Simulation summary

formula, symmetry, case, theory, remark, result, lab value
rhombohedral CaPdF6, "R-3, No. 148", -2% (0001) biaxial strain, MACE-MPA-0 (machine-learned potential), -, V/N 15.9 Å^3/atom, unstrained CaPdF6 (R-3): volume = 14.18 Å³/atom (diffraction)
In2Ga2AlSb5, Imm2, +3% biaxial strain in the (001) plane, PBE+D3(BJ), -, direction-averaged in-plane stress σip (positive for tension) 1.847 GPa, -
Lu2Ru3Si5, Ibam, on the lattice of Lu2Co3Si5, PBE, -, mean distance to the closest neighbouring atom 2.392 Å; d_avg (Ru site to first-shell neighbours) 2.371 Å, -
rhombohedral MnAg, "R-3m, No. 166", -, PBE, not the ground state, total magnetic moment per atom 1.94 Bohr magnetons per atom, -
Fe4Co3Pt, P4/mmm, -, revPBE, -, DOS near EF (about ±0.2 eV) 0.925 states/eV per atom; spin polarization around the Fermi energy -67.55 %; maximum site-projected spin moment 2.847 Bohr magnetons, -
β-Li3N, P63/mmc, "+2.25% biaxial strain in the (10-10) plane, other dimensions held", PBE, -, average ε∞ 5.429; long-wavelength index of refraction (isotropic average) 2.330, unstrained Li3N (P6/mmm): refractive index = 2.12 (at 589 nm)
WTiO4, Cmmm, -, PBE, -, DOS near EF (about ±0.2 eV) 0.588 states/eV per atom, -
monoclinic MgCd4O5, "Cm, No. 8", "ε_[010] = -1%, uniaxial", PET-OMAD-S+D3(BJ) (machine-learned potential), -, strain-induced change in total energy 0.233 meV/atom; uniaxial stress (tension positive) -0.513 GPa, -
rhombohedral Al2AsSb, "R3m, No. 160", -, PBE+D3, -, K0 59 GPa, -
trigonal Mo2S2SeTe, "P3m1, No. 156", "[0001] axis strained by +2%, remaining dimensions unchanged", PBEsol, -, calculated Eg 0.39 eV, -
trigonal In6P5As, "P3m1, No. 156", -, r²SCAN, -, calculated Eg 0.78 eV, -
Ca3PCl3, Pm-3m, -, LDA, -, hole conductivity effective mass (directional harmonic mean) 0.419 m_0, -